Calculations on B20 FeGe in P213 with r2SCAN+D3 yield a volume of 12.6 Å³/atom. In experiments on it, the volume is 12.89 Å³/atom (diffraction).